compound; symmetry; system; theory; remark; result; experiment
SrBaNaO6I; R3; -; r²SCAN; -; "Voigt–Reuss–Hill shear modulus 23.64 GPa; Hill-averaged Young's modulus 61.17 GPa; single-crystal elastic constant C11 81.37 GPa; single-crystal elastic constant C12 25.47 GPa; single-crystal elastic constant C13 33.91 GPa"; -
ordered Ga0.5Al0.5N; P-4m2; -0.8% biaxial strain in the (001) plane; PBEsol on HSE06 bands + SOC; doubtful; "hole mobility μh at 300 K (averaged over directions) 56.19 cm² V⁻¹ s⁻¹; μh (strain-plane average, 300 K) 65.24 cm² V⁻¹ s⁻¹; component of the hole mobility tensor normal to the strained plane at 300 K 38.08 cm² V⁻¹ s⁻¹"; Ga0.5Al0.5N (alloy, wurtzite, P63mc): hole mobility = 2.7 cm²/(V s) (film, 2.2e+17 carriers per cm³, p-type, Mg-doped, on AlN/sapphire template)
GaCo2LiS4; I-42m; -; PBEsol+U; -; maximum local spin moment 2.468 Bohr magnetons; -
La2RhAu; R3m; -; LDA+SOC; -; calculated band gap 0.00 eV; -
NbCuO3; C2/m; -3% biaxial strain in the (100) plane; HSE; -; calculated band gap 2.34 eV; unstrained NbCuO3 (C2/m): band gap = 1.89 eV (powder, diffuse reflectance)
CuCrO2; Cmcm; +1.5% uniaxial strain along [100]; GGA-PBEsol; -; net magnetization 0.00 Bohr magnetons per atom; -
GaTlSSe; C2/m; -; r2SCAN+rVV10; -; enthalpy of formation -0.42 eV per atom; -
In2Al4P3Sb3; P3m1; on the lattice of In2Ga4P3Sb3; sX-LDA; -; calculated band gap 0.67 eV; -
BiInO4; Cmmm; +0.75% biaxial strain in the (001) plane; DFT-LDA; -; "E(ε) − E(0) 0.879 meV/atom; ⟨σ∥⟩ (tension positive) 1.710 GPa"; -
MoMgS4; P2/c; -; GGA-PBEsol; -; mean atomic volume 19.8 Å³/atom; -
beryllium peroxide; Pa-3; -; r2SCAN+D3(BJ); without LO-TO splitting; highest-frequency Γ mode without LO–TO splitting 971 1/cm; -
yttrium(III) oxide; P63/mmc; -; MS-PBEl; -; enthalpy of formation -3.50 eV per atom; Y2O3 (Ia-3): formation enthalpy = -440 kcal/mol, or -3.82 eV/atom (298 K)
CuRh2Zr; Fm-3m; -; DFT-LDA; -; mean atomic volume 14.5 Å³/atom; -
zinc telluride; -; +4.5% shear strain between [110] and [001]; GW (G0W0 from PBEsol); -; calculated band gap 1.96 eV; unstrained ZnTe (F-43m): band gap = 2.39 eV (2 K)
SnLa3O; Pm-3m; -0.8% biaxial strain in the (001) plane; GGA-PBEsol; -; "electronic DOS in a window of about ±0.2 eV centered on the Fermi energy 0.947 states/eV per atom; E(ε) − E(0) 1.605 meV/atom; ⟨σ∥⟩ (tension positive) -1.325 GPa"; -
AlAuSe2; P42/m; -; DFT-LDA; -; enthalpy of formation -0.46 eV per atom; -
Cr2Ni3Pt3; Fmmm; -; GGA-PBEsol; -; "enthalpy of mixing ΔH_mix from the Pm-3m end members CrPt3 and CrNi3 -24.9 meV/atom; Voigt-Reuss-Hill Poisson ratio ν_VRH 0.284; longitudinal sound velocity vl (polycrystalline) 5.313 km/s; transverse elastic wave velocity in the polycrystal 2.916 km/s; Debye characteristic temperature from elastic data 415.1 K"; -
ordered ScSe0.5S0.5; R-3m; -; GGA-PBEsol; -; "single-crystal elastic constant C13 73.72 GPa; single-crystal elastic constant C33 152.2 GPa; single-crystal elastic constant C44 76.38 GPa; unscreened plasma energy averaged over polarisation directions 4.040 eV; in-plane Drude plasma frequency 4.540 eV; intraband plasma frequency ωp (E ∥ c) 2.781 eV"; -
YInGaAlAs4; Pm; -; r²SCAN; -; electron effective mass 0.12 m₀; -
SrCu; R-3m; -3% uniaxial strain along [0001], other dimensions held; SevenNet-l3i5 (machine-learned potential); without LO-TO splitting; highest-frequency Γ mode without LO–TO splitting 201 1/cm; -
Cd2InN; P63/mmc; -; GGA-PBEsol; without LO-TO splitting; highest-frequency Γ mode without LO–TO splitting 337 1/cm; -
BiVNbTi; I4/mmm; -0.5% biaxial strain in the (100) plane; r²SCAN; -; "electronic DOS in a window of about ±0.2 eV centered on the Fermi energy 0.715 states/eV per atom; E(ε) − E(0) 0.775 meV/atom; ⟨σ∥⟩ (tension positive) -1.294 GPa"; -
EuOH; R-3m; -3% biaxial strain in the (0001) plane; PET-OMat-S (machine-learned potential); -; lowest zone-center optical phonon frequency (negative if imaginary) 92.29 1/cm; -
CuSi2P3; Imm2; -; PET-OMAD-S (machine-learned potential); -; bulk modulus B 101 GPa; -
In3MgBa2; Cm; +0.75% biaxial strain in the (001) plane; SevenNet-l3i5 (machine-learned potential); -; lowest zone-center optical phonon frequency (negative if imaginary) 45.78 1/cm; -
NaAgGa2S4; I-4; -; r2SCAN+rVV10; -; calculated Eg^dir 2.282 eV; -
NaCl-type tin(II) selenide; -; -; SCAN; -; calculated band gap 0.00 eV; SnSe (Pnma): band gap = 0.88 eV (polycrystal, 95% dense, UV-Vis-NIR reflectance)
Sn3AsO4F3; R3; -; B1WC; -; calculated Eg^dir 4.718 eV; -
PdPtSi4; P4/mmm; -; r²SCAN; -; lowest zone-center optical phonon frequency (negative if imaginary) 86.41 1/cm; -
chalcopyrite-type CuPN2; -; -; HSE; -; mean atomic volume 9.6 Å³/atom; -
Hf2TiCoV4Ge4; Amm2; at 15 GPa; GGA-PBEsol; -; mean atomic volume 14.0 Å³/atom; -
MgV2O6; C2/m; -; AM05; -; enthalpy of formation -2.57 eV per atom; formation enthalpy = -2200.5 kJ/mol, or -2.5341 eV/atom (298 K)